Computed values

DFT-r2SCAN predicts that rock-salt neptunium monosulfide has a density of states within about 0.2 eV of the Fermi level of 1.824 states/eV per atom, a mean Fermi velocity of 1.655 10⁵ m/s, a spin polarisation near the Fermi level of 71.01 % and a largest spin moment on one atom of 3.619 μB. Experimentally, NpS (Fm-3m) has an ordered moment of 0.9 μB (for Np). DFT (LDA) gives Se2Te4Zr3 (#164) (-0.75% biaxial strain in the (0001) plane) a density of states within about 0.2 eV of the Fermi level of 0.301 states/eV per atom, an energy relative to the unstrained cell of 0.901 meV/atom and a mean in-plane stress, positive in tension of -0.793 GPa. DFT-HSE06 gives GeSb3Zn4 (#221) (remark: doubtful) a density of states within about 0.2 eV of the Fermi level of 0.353 states/eV per atom. rev-vdW-DF2 gives CoNi5Si3 (I-4m2) (on the lattice of CoPt5Si3) a density of states within about 0.2 eV of the Fermi level of 0.612 states/eV per atom. r2SCAN+SOC gives AlCoPtRu (#216) a density of states within about 0.2 eV of the Fermi level of 0.701 states/eV per atom, a largest spin moment on one atom of 1.726 μB and a largest orbital moment on one atom, in size of 0.118 μB. optB88-vdW predicts that AlSc2 (#194) (-0.5% biaxial strain in the (10-10) plane) has a density of states within about 0.2 eV of the Fermi level of 1.350 states/eV per atom. DFT-PBEsol gives AlCFeNi2 (#123) a density of states within about 0.2 eV of the Fermi level of 0.535 states/eV per atom, a spin polarisation near the Fermi level of 22.90 %, a shear modulus (Hill average) of 96.91 GPa, a Young's modulus (Hill average) of 253.1 GPa, an elastic constant C11 of 428.9 GPa and an elastic constant C12 of 133.3 GPa. OFR2 predicts that AuBiCa (#129) has a density of states within about 0.2 eV of the Fermi level of 0.232 states/eV per atom. DFT (LDA) predicts that Hg4PbS5 (#139) (at 0.5 GPa) has a density of states within about 0.2 eV of the Fermi level of 0.279 states/eV per atom. HISS predicts that InTe2 (#164) has a density of states within about 0.2 eV of the Fermi level of 0.456 states/eV per atom, a mean Fermi velocity of 8.922 10⁵ m/s, a shear modulus (Hill average) of 10.29 GPa, a Young's modulus (Hill average) of 28.98 GPa, an elastic constant C11 of 84.80 GPa and an elastic constant C12 of 40.16 GPa. DFT-PBEsol gives Nb4Ga3 (P6/mmm) a density of states within about 0.2 eV of the Fermi level of 0.843 states/eV per atom. DFT-HSE06 gives MnPd (#123) (at 6 GPa) (remark: not the ground state) a density of states within about 0.2 eV of the Fermi level of 0.305 states/eV per atom, a spin polarisation near the Fermi level of -17.47 % and a largest spin moment on one atom of 4.421 μB. When MnPd (CuAuI type, P4/mmm) at ambient pressure is measured, the ordered moment is 4.4 μB (for Mn, 298 K, neutron diffraction). DFT-r2SCAN predicts that Au3Cu (#221) (-1% biaxial strain in the (111) plane) (remark: doubtful) has a density of states within about 0.2 eV of the Fermi level of 0.302 states/eV per atom, a mean Fermi velocity of 9.141 10⁵ m/s and an energy relative to the unstrained cell of 1.484 meV/atom. DFT-PBEsol predicts that Co8Cr (#139) (+2.4% uniaxial strain along [100], other dimensions held) (remark: doubtful) has a density of states within about 0.2 eV of the Fermi level of 1.257 states/eV per atom, a spin polarisation near the Fermi level of -60.10 %, a largest spin moment on one atom of 1.713 μB, an energy relative to the unstrained cell of 7.228 meV/atom and a uniaxial stress, positive in tension of 9.297 GPa. DFT-HSE06 predicts that In2Al3N3P2 (R3m) has a density of states within about 0.2 eV of the Fermi level of 0.055 states/eV per atom. DFT-r2SCAN predicts that WNiCoCu (F-43m) (on the lattice of WRhCoCu) (remark: doubtful) has a density of states within about 0.2 eV of the Fermi level of 0.359 states/eV per atom and a largest spin moment on one atom of 1.601 μB.